First-principles data

[MS2] MgZnS2 (Pmc21), -3.6% uniaxial strain along [010]: calculated smallest direct gap = 3.017 eV
[HSE06] Mg4ScAlO7 (magnesium scandium aluminum oxide) (P63/mmc): calculated smallest direct gap = 5.156 eV
[r2SCAN+SOC] NaAgI6 (sodium silver iodide) (P-1): calculated smallest direct gap = 0.423 eV
[HSE03] Ca3SiO (Imma): calculated smallest direct gap = 0.478 eV [measured: band gap 0.87 eV (powder, diffuse reflectance)]
[HSE06] BaIn2O4 (barium indium oxide) (P21/m), +1.6% biaxial (100) strain at constant perpendicular cell length: calculated smallest direct gap = 3.585 eV [measured: unstrained BaIn2O4 (monoclinic, P21/c): band gap 2.8 eV (powder, diffuse reflectance)]
[HSE06@PBE] HfGeSi2O8 (P3), under biaxial strain of -0.8% in the (0001) plane: calculated smallest direct gap = 6.489 eV
[PBEsol] NiCdF6 (nickel cadmium fluoride) (R-3), uniaxially strained by -1% along [0001]: calculated smallest direct gap = 1.343 eV
[HSE06+D3(BJ)] SO3 (P-421c), under 2 GPa: calculated smallest direct gap = 7.649 eV
[GW (G0W0@HSE06)] tetragonal WSrO4, +1.5% [001]/[100] shear strain: calculated smallest direct gap = 7.126 eV
[HSE06] BeGeN2 (I-42d): calculated smallest direct gap = 4.563 eV, shear modulus (Hill average) = 157.1 GPa, Young's modulus (Hill average) = 378.4 GPa, elastic constant C11 = 340.1 GPa, elastic constant C12 = 145.7 GPa, elastic constant C13 = 145.1 GPa [measured: BeGeN2 (Pmc21): band gap 4.9 eV (powder, diffuse reflectance)]
[HLE17] Zn6Te5O (I222): calculated smallest direct gap = 0.215 eV
[evGW@r2SCAN] MgCdZn4O6 (magnesium cadmium zinc oxide) (P3), +3% biaxial (0001) strain at constant perpendicular cell length: calculated smallest direct gap = 3.067 eV